Computed values

Within r2SCAN+rVV10, Mg2C3 in Pnnm is found to have a median photon energy of the optical transitions of 5.110 eV.
Within PET-OMat-S (machine-learned potential), EuCu₄Sn₂ in I4/mcm, tetragonal is found to have a formation energy of -0.25 eV atom⁻¹.
TiTaFePt in F4̄3m, cubic was studied in r2SCAN+rVV10, where its mean atomic volume equals 15.2 Å^3/atom.
NiAgAl₅ in R3m, rhombohedral was studied in PBEsol, where its mean atomic volume equals 15.2 Å^3/atom.
Within r²SCAN, TiV₄Cr in F4̄3m, cubic (remark: doubtful: a missing or small moment may come from starting with too little spin, or none) is found to have a mean atomic volume of 13.8 Å^3/atom.
C₅H₁₀CdN₄O₄S₂ in P2₁2₁2₁, orthorhombic was studied in r2SCAN+D4 (remark: doubtful: the cell isn't fully relaxed), where its electron effective mass equals 4.08 m0.
GeSe2 in P41212 was studied in rev-vdW-DF2, where its formation energy equals -0.16 eV atom⁻¹. As measured, GeSe2 (phase not stated) has a formation enthalpy of -93.2 kJ/mol (298.15 K).
Within SOGGA, CaPt₂GaSi in P4/nmm, tetragonal is found to have a mean atomic volume of 17.5 Å^3/atom.
SnSiSSe₃ in P2₁/m, monoclinic was studied in LDA, where its calculated Eg^dir equals 0.669 eV.
HfSi₅N₈ in I4̄, tetragonal (under biaxial strain of +2% in the (001) plane) was studied in r²SCAN, where its E(ε) − E(0) equals 7.993 meV per atom and its mean biaxial stress (tension positive) equals 6.335 GPa.
Within MACE-MPA-0 (machine-learned potential), B2 IrAl in Pm3̄m, cubic (under an applied pressure of 4 GPa) is found to have a mean atomic volume of 13.4 Å^3/atom.
Pr₂Zr₂O₅S₂ in I4/mmm, tetragonal (under an applied pressure of 7.5 GPa) was studied in PET-OMat-S+D3(BJ) (machine-learned potential), where its mean atomic volume equals 16.7 Å^3/atom.
Pt₄In₃Sn in I4/mmm, tetragonal was studied in optPBE-vdW, where its formation energy equals -0.31 eV atom⁻¹.
Within PET-MAD-S 1.6 (machine-learned potential), CsKSb3 in Fmmm is found to have an incompressibility of 11 GPa.
Within r²SCAN, ordered Sn₀.₇₅Ge₀.₂₅O₂ in Pmmm, orthorhombic (under biaxial strain of +0.5% in the (010) plane) is found to have an electron effective mass of 0.21 m0.
Ga4TeS3 in Pm was studied in HSE06+D3, where its calculated bandgap energy equals 2.03 eV.
ordered Sr₀.₅Ca₀.₅O₂ in C2/m, monoclinic was studied in PBEsol, where its θD from the mean sound velocity equals 412.2 K and its harmonic mean of the directional hole effective masses equals 1.275 m0.
Within PBEsol+SOC, NdCuGa₃ in I4mm, tetragonal is found to have an electronic DOS in a window of about ±0.2 eV centered on the Fermi energy of 1.198 states/eV per atom, a largest on-site spin moment of 3.020 μ_B and a maximum absolute local orbital moment of 2.170 μ_B. Measurements on NdCuGa3 (I4mm) find an ordered moment of 2.13 μB (single crystal, for Nd, 0.3 K, single-crystal neutron diffraction).
Within SevenNet-0 (machine-learned potential), EuCuAs in P-62m is found to have a formation energy of -0.73 eV atom⁻¹.
Ti₃Cu₂In₃ in P6̄2m, hexagonal (under biaxial strain of +0.8% in the (0001) plane) was studied in r²SCAN (remark: doubtful), where its mean atomic volume equals 17.4 Å^3/atom.
Ta₂MnPd₉ in I4/mmm, tetragonal (I4/mmm chemical order, 56% hetero-pairs) was studied in r²SCAN, where its electronic DOS in a window of about ±0.4 eV centered on the Fermi energy equals 0.429 states/eV per atom, its spin polarization near EF equals 6.64 %, its largest on-site spin moment equals 4.436 μ_B and its total-energy difference E − E(ordered P4/mmm) equals -6.834 meV per atom.
Within PET-MAD-S 1.6 (machine-learned potential), Ti₂Si₂MoC₅ in P3m1, trigonal (P3m1 chemical order, 0% hetero-pairs) is found to have a total energy with respect to the P3m1 configuration with 25% unlike-atom pairs of 7.671 meV per atom.
MnFe₄Co₃ in Pmm2, orthorhombic was studied in r²SCAN, where its electronic DOS in a window of about ±0.2 eV centered on the Fermi energy equals 1.031 states/eV per atom, its spin polarization near EF equals -64.38 % and its largest on-site spin moment equals 2.971 μ_B.
Within LDA, Pb₂AlNbO₆ in Fm3̄m, cubic (cell parameters taken from Ba₂AlNbO₆) is found to have a calculated bandgap energy of 2.57 eV.
Within optB88-vdW, K2LaYO4 in P2/m (remark: doubtful: it includes the strain energy of another functional's geometry) is found to have a formation energy of -3.06 eV atom⁻¹.
CrMoCN in P3m1 was studied in PBEsol, where its electronic DOS in a window of about ±0.2 eV centered on the Fermi energy equals 0.485 states/eV per atom and its Fermi-surface average of vF equals 4.193 10⁵ m/s.
Within PET-OMat-S (machine-learned potential), PdAu₆In in I4/mmm, tetragonal is found to have a mean atomic volume of 18.0 Å^3/atom.
Within PBEsol+DMFT, AgTlMnTe₂ in F222, orthorhombic (under an applied pressure of 2 GPa) is found to have a largest long-lived d-shell local moment in the paramagnetic state of 4.759 μ_B and a largest instantaneous d-shell magnetic moment of 4.786 μ_B.
Within PBEsol+DMFT, Fe3Co4Sn in P4/mmm is found to have a largest long-lived d-shell local moment in the paramagnetic state of 2.472 μ_B and a largest instantaneous d-shell magnetic moment of 2.701 μ_B.
BaScGa2O6 in R-3 was studied in MACE-MPA-0 (machine-learned potential), where its mean atomic volume equals 15.8 Å^3/atom.
Within r²SCAN, CoAuCuSn3 in P-3m1 is found to have a calculated bandgap energy of 0.00 eV.
Within WC, FePt₂Ni in P4/mmm, tetragonal (under biaxial strain of +0.75% in the (001) plane) is found to have a net magnetization of 1.20 μB per atom.